| crystal | symmetry | system | theory | remark | result | lab value |
|---|---|---|---|---|---|---|
| Ga₃Tc(NO₂)₄(NO₃)₁₆ | I4̄, tetragonal | (2 1 1) slab | r2SCAN+rVV10 | perhaps lowered by a distortion | surface energy γ 0.23 J/m² | - |
| BiScO₄ | I4₁md, tetragonal | - | r2SCAN | - | ΔE_f -2.12 eV/atom | - |
| cubic Laves phase HfFe₂ | - | (1 1 0) slab | r2SCAN | - | surface energy γ 2.71 J/m² | - |
| Ti₄₇TaIn₁₆ | Cm, monoclinic | - | r2SCAN | - | cell volume per atom 18.3 Å³/atom | - |
| YAgSn | P6₃mc, hexagonal | - | r2SCAN+rVV10 | - | cell volume per atom 23.4 Å³/atom | - |
| zincblende BP | - | - | r2SCAN+rVV10 | - | calculated energy gap 1.38 eV | band gap = 2.0 eV (adamantine, 300 K) |
| D022 TiAl₃ | - | point defect Hᵢ | r2SCAN | - | H–host binding energy for a single guest atom -0.24 eV; change in cell volume induced by one extra hydrogen atom 1.6 Å3; change in the cell's net magnetic moment due to a single hydrogen interstitial 0.00 μ_B | - |
| Y6Al2SiS14 | P3 | - | an estimate of Ce³⁺'s light (r2SCAN+U ΔSCF and a learned potential's force constants, scaled to measurement) | - | est. Ce(III) 5d-to-4f transition energy in emission 2.49 eV | - |
| Hf₄NbC₅ | R3̄m, rhombohedral | - | PBEsol | - | ΔE_f -0.93 eV/atom | - |
| Cu2ZnSnSe2S2 | Fmm2 | - | r2SCAN+rVV10 | - | calculated energy gap 0.15 eV | - |
| InAsTe | Pnma, orthorhombic | neutral point defect V_In, μ_In at the In-rich limit | r2SCAN+rVV10 | - | formation energy 2.09 eV | - |
| ZrPdAl₂ | Cmcm, orthorhombic | (1 3 2) slab | r2SCAN | - | surface energy γ 1.85 J/m² | - |
| chloromagnesite (MgCl₂) | - | spin-restricted | r2SCAN | - | ΔE_f -2.16 eV/atom | MgCl2 (R-3m): formation enthalpy = -641.7 kJ/mol (298 K, reviewed thermochemical data) |
| KAuS | Cmcm | - | r2SCAN+rVV10 | - | magnetic moment per atom 0.00 μB per atom | - |
| Ca₃Ga₂P₄ | C2/c, monoclinic | (0 0 1) slab | r2SCAN | - | surface energy γ 0.72 J/m² | - |
| BaLaO | P4/nmm, tetragonal | - | r2SCAN+rVV10 | - | cell volume per atom 38.4 Å³/atom | - |
| Fe2Rh5Si | Pbam | (201) surface | r2SCAN | - | work function Φ 4.77 eV | - |
| LaFeTeO₆ | P3̄1c, trigonal | (101̄2) slab | r2SCAN+U | - | adsorption energy E_ads of CO on a surface metal or metalloid cation -0.37 eV | - |
| FeCo₅Al₄ | R3̄m, rhombohedral | - | r2SCAN | - | maximum local magnetic moment 3.01 μ_B; saturation magnetization 0.00 T; unsigned degree of spin polarisation at E_F 0.00 %; E(lowest non-FM order) − E(FM) -4 meV per magnetic atom | - |
| CsCuZrSe₃ | Cmcm, orthorhombic | - | DD-r2SCANH with spin-orbit coupling | - | energy by which the lowest direct gap exceeds the band gap with the DD-r2SCANH functional 0.00 eV | - |
| β-HgS | - | - | r2SCAN+rVV10 | - | bulk modulus 62 GPa | HgS (cinnabar, P3121): bulk modulus = 19.4 GPa (diamond-anvil powder XRD) |
| CaLaGa₃O₇ | Cmm2, orthorhombic | - | r2SCAN+U ΔSCF, scaled to measurement | - | estimated E_abs (Ce³⁺, lowest 4f→5d) 3.47 eV | - |
| Sc₂V₄O₉ | P3̄c1, trigonal | - | HSE06 | - | calculated smallest direct gap 2.51 eV | - |
| ZnSnAs₂ | P4̄m2, tetragonal | - | r2SCAN+rVV10 | - | modulus of rigidity 36 GPa; Young's modulus E 91 GPa | ZnSnAs2 (I-42d): Young's modulus = 98 GPa |